Calculated properties

HSE06@PBE predicts that ZrS2 (P42/nmc) has a computed E$_{gap}$ of 1.88 eV. Measurements on ZrS2 (P-3m1) find a band gap of 1.82 eV.

GW (G0W0@PBE) predicts that ordered Sn$_{0.25}$Si$_{0.75}$C (P3m1) has a computed E$_{gap}$ of 1.72 eV.

DFT-PBEsol predicts that calcium iron hydride (Ca$_2$FeH$_6$) (Fm$\bar{3}$m) has a computed E$_{gap}$ of 1.30 eV.

DFT-PBE predicts that ordered Ba$_{0.5}$Sr$_{0.5}$Hf$_{0.5}$Ti$_{0.5}$O$_3$ (Cm) (remark: doubtful: the cell may not be fully relaxed) has a computed E$_{gap}$ of 2.44 eV.

DFT-PBE predicts that a two-dimensional (2D) nanosheet of In$_6$SSe$_2$Te$_6$ (on the lattice of Sb6SSe2Te6) has a computed E$_{gap}$ of 0.00 eV.

HSE06@PBE predicts that Ga$_2$AlP$_2$As (P3m1) (-3.6% biaxial strain in the (0001) plane) has a computed E$_{gap}$ of 1.53 eV.

DFT (LDA) gives PbAlS$_2$F (P4/mmm) (+4.5% shear strain between [001] and [100]) (remark: doubtful: the gap is so narrow that the bands may be crossed or inverted) a computed E$_{gap}$ of 0.14 eV.

DFT-PBE predicts that Li$_3$AsTe$_4$ (I$\bar{4}$2m) has a computed E$_{gap}$ of 0.48 eV.

DFT (r2SCAN) gives ordered Ge$_{0.5}$SiSn$_{0.5}$C (Cm) (+0.5% uniaxial strain along [010]) a computed E$_{gap}$ of 0.00 eV.

WC gives BaPbOS (R3m) (+1% uniaxial strain along [0001]) a computed E$_{gap}$ of 1.87 eV.

DFT (LDA) gives ScGaAlN$_3$ (Imm2) a computed E$_{gap}$ of 1.56 eV.

GW (G0W0@PBEsol) gives 1T-hafnium disulfide (P$\bar{3}$m1) (-2% uniaxial strain along [1-100]) a computed E$_{gap}$ of 1.58 eV. As measured, unstrained HfS2 (P-3m1) has a band gap of 1.9 eV.

HSE06@PBE predicts that ordered Ga$_{0.75}$Al$_{0.25}$P$_{0.5}$As$_{0.5}$ (Fmm2) has a computed E$_{gap}$ of 1.88 eV.

HSE06@PBE predicts that ordered Ga$_{0.4}$Al$_{0.6}$P (C2) (on the lattice of Ga2Al3As5) has a computed E$_{gap}$ of 2.47 eV.

SCC-DFTB (tight binding) gives hexagonal diamond silicon (+1% biaxial strain in the (10-10) plane) a computed E$_{gap}$ of 1.02 eV. In experiments on unstrained Si (4-layer polytype, P63/mmc), the band gap is 1.2 eV (optical transmission).

GW (G0W0@PBE) gives Ag2AlBZrO6 (R3m) a computed E$_{gap}$ of 1.98 eV.

DFT (r2SCAN) gives rock-salt lithium chloride (at 3 GPa) (remark: doubtful) a computed E$_{gap}$ of 7.64 eV. As measured, LiCl (Fm-3m) at ambient pressure has a band gap of 9.5 eV (approximate, exciton absorption not clearly separated, optical absorption).

GW (G0W0@PBE) gives Sc$_3$C$_2$I (P$\bar{3}$m1) a computed E$_{gap}$ of 0.89 eV.

HSE06@PBE predicts that In$_2$GaP$_3$ (Imm2) (+2.25% shear strain between [010] and [100]) has a computed E$_{gap}$ of 1.60 eV.

DFT (r2SCAN) gives alpha-HGaO$_2$ a computed E$_{gap}$ of 4.32 eV. In experiments on HGaO2 (α, Pnma), the optical gap is 5.27 eV (direct allowed transition, sol-gel dip-coated film on quartz, UV-VIS absorption).

GW (G0W0@PBE) gives FeAs2 (Pnnm) a computed E$_{gap}$ of 0.51 eV. Experiment gives it a band gap of 0.22 eV (marcasite/loellingite type, thermal gap, from slope Eg/2kT, intrinsic above 170 K, resistivity vs temperature).

hybrid DFT (HSE06) gives titanium dioxide-II a computed E$_{gap}$ of 4.25 eV. Measurements on TiO2 (Pbcn) find a band gap of 3.18 eV (powder, nanostructure, valence-loss EELS and UV-VIS diffuse reflectance).

DFT-PBE predicts that Pt$_3$PdGeSi$_3$ (Pm) (at 16 GPa) has a computed E$_{gap}$ of 0.00 eV.

HSE06@PBE predicts that Ag3PS4 (Pmn21) has a computed E$_{gap}$ of 2.27 eV. Experimentally, it has a band gap of 2.43 eV (powder, diffuse reflectance).